[PBE] ZrTi3Te4P2, free-standing 2D crystal, +1.5% biaxial strain in its plane: density of states within about 0.2 eV of the Fermi level = 0.402 states/eV per atom
[HSE06] chalcopyrite copper gallium selenide: computed smallest direct gap = 1.308 eV; vs measured: band gap = 1.68 eV (chalcopyrite)
[HSE06@PBE] TaSbO5 (Amm2): computed band gap = 2.71 eV
[r2SCAN] SiGa (I-4m2): volume = 16.8 Å³ per atom
[PBE] Co2AlNi (Pmmm): volume = 11.4 Å³ per atom
[PBEsol] AuInO2 (P3m1): density of states within about 0.2 eV of the Fermi level = 0.402 states/eV per atom, mean Fermi velocity = 2.701 10⁵ m/s
[WC] ZB indium(III) phosphide: electron effective mass = 0.04 electron masses; vs measured: electron mass = 0.079 m_e (interband magnetooptic transitions)
[r2SCAN] TaSnSe2S2, free-standing 2D crystal: density of states within about 0.2 eV of the Fermi level = 0.447 states/eV per atom
[EAM (force field)] Co2Ni3Cu2 (R3m): volume = 11.2 Å³ per atom
[PBEsol+D3(BJ)] Cu2O (Pn-3m), +1.2% biaxial strain in the (001) plane: volume = 12.3 Å³ per atom; vs measured: unstrained Cu2O (Pn-3m): volume = 12.97 Å³/atom (diffraction)
[PBE0] Na3AuO3 (P42/mnm): computed smallest direct gap = 4.537 eV
[PBE] Nb2ZrO6 (Immm): lattice constant a = 3.568 Å, lattice constant b = 5.012 Å, lattice constant c = 10.65 Å, density = 6.503 g/cm³, mean distance to the nearest neighbour = 2.163 Å, shortest distance from O to its first shell of neighbours = 2.156 Å
[PBE+D3] zinc-blende aluminum arsenide: volume = 23.5 Å³ per atom; vs measured: volume = 22.67 Å³/atom (diffraction)
[TPSS] CdZn5S5Te (P3m1): computed band gap = 0.00 eV
[PET-OMat-S (machine-learned potential)] ReBC (P63mc): lowest optical phonon at the zone centre (negative if imaginary) = 77.38 cm⁻¹
[MACE-MPA-0 (machine-learned potential)] TiWCu2 (P4/mmm): volume = 14.3 Å³ per atom